Calculated properties

[HSE06+D3(BJ)] V3S5Se [P3m1], fixed Mo3S5Se cell (remark: doubtful): computed band gap = 0.2 eV
[BEEF-vdW] SrNiSi [P4/nmm]: density of states within about 0.2 eV of the Fermi level = 0.661 states/eV per atom
[PBEsol] Pd2Cl5F3 [Cm]: lowest optical phonon at the zone centre (negative if imaginary) = 58.64 cm⁻¹
[LDA] TiO2-B: volume = 12 Å³/atom; vs experiment: TiO2 (P42/mnm): volume 10.41 Å³/atom (diffraction)
[WC] Ti2Cd [Fmmm]: volume = 18 Å³/atom; vs experiment: Ti2Cd (I4/mmm): volume 18.36 Å³/atom (diffraction)
[LDA] ordered AlP0.8Sb0.2 [Imm2]: energy of formation = -0.5 eV/atom
[r²SCAN] cubic BaMoO3, +2.4% (001) biaxial strain: computed band gap = 0.0 eV
[PBEsol] Rb2CaMgSb2 [P-4m2]: shear modulus (Hill average) = 11.98 GPa, Young's modulus (Hill average) = 30.23 GPa, elastic constant C11 = 43.90 GPa, elastic constant C12 = 9.26 GPa, elastic constant C13 = 13.25 GPa
[r²SCAN] ScCuSe2 [P-421m], on the lattice of ScCuS2: lowest optical phonon at the zone centre (negative if imaginary) = 69.23 cm⁻¹
[rev-vdW-DF2] Sn3Si6C [Imm2]: computed band gap = 0.0 eV
[HSE06] CdSnO3 [R3c]: computed band gap = 2.5 eV; vs experiment: CdSnO3 (Pnma): optical gap 3.0 eV (at an unstated temperature)
[r2SCAN+SOC] Ca2SeF2 [I4/mmm]: computed band gap = 3.2 eV
[PBEsol] Ge4SnSSe4 [R3m], +2.25% uniaxial strain along [1-100]: lowest optical phonon at the zone centre (negative if imaginary) = 48.96 cm⁻¹
[PET-OMAD-S (machine-learned potential)] GaAlAsSb [P3m1]: volume = 26 Å³/atom
[PBEsol+DMFT] MgCu2VTe4 [I-42m], fixed MgCu2SnTe4 cell: largest lasting moment of a d shell in the paramagnet = 1.787 μB, largest instantaneous moment of a d shell = 2.437 μB, mass enhancement of the quasiparticles = 2.760
[HSE06] MoTaC2 [P3m1]: energy of formation = 0.0 eV/atom
[r²SCAN] CsTlAg2Br3Cl [P1]: hole mass (harmonic mean over directions) = 0.890 m_e, highest zone-centre vibration of the computed cell = 263.7 cm⁻¹
[LDA] wolframite-type MgMoO4 [P2/c] (remark: doubtful: it includes the strain energy of another functional's geometry): energy of formation = -2.7 eV/atom; vs experiment: MgMoO4 (C2/m): formation enthalpy -1400.1 kJ/mol (298 K)
[r²SCAN] KInCl2 [R-3m]: hole mass (harmonic mean over directions) = 2.451 m_e
[AK13] In3PAs2 [Cmc2_1]: mean electron mass = 0.08 m_e
[SOGGA11] Na3HF2 [P-3m1] (remark: without LO-TO splitting): top optical phonon = 823 cm-1
[HISS] ordered Sn0.6Ge0.2Si0.2 [R3m] (remark: doubtful: the gap is so narrow that the bands may be inverted): hole mass (harmonic mean over directions) = 0.081 m_e
[PET-MAD-S 1.6 (machine-learned potential)] TaVGe [Fmmm]: energy of formation = -0.2 eV/atom
[HSE06] Ca5VO6 [C2/m], -1% uniaxial deformation along [010] (remark: not the ground state): longest distance from V to its first shell of neighbours = 2.277 Å, mean transverse strain = 0.228 %
[HSE06+D3] ScHBrI [P63mc], on the lattice of YHBrI: computed smallest direct gap = 3.233 eV
[r²SCAN] KBrCl2 [R-3m]: volume = 29 Å³/atom
[HSE06] Mg3Cu4Al [P4/mmm], fixed Mg3Rh4Al cell: density of states within about 0.2 eV of the Fermi level = 0.216 states/eV per atom
[r²SCAN] D022 TaPt3: lowest optical phonon at the zone centre (negative if imaginary) = 111.3 cm⁻¹
[MACE-MPA-0 (machine-learned potential)] MnGa4 [Im-3m], +1% (111) biaxial strain: highest zone-centre vibration of the computed cell = 256.9 cm⁻¹, energy relative to the unstrained cell = 1.849 meV/atom, mean in-plane stress, positive in tension = 1.637 GPa
[PET-OMAD-S (machine-learned potential)] AgCdICl2 [Cm]: volume = 29 Å³/atom
[PBEsol] alpha-cristobalite GeO2: lowest optical phonon at the zone centre (negative if imaginary) = 69.55 cm⁻¹
[HSE06+BSE] RbLiMoO4 [I-4]: binding energy of the lowest direct exciton = 3.202 eV, energy of the lowest bright exciton = 3.251 eV, refractive index at 589 nm with excitons = 1.744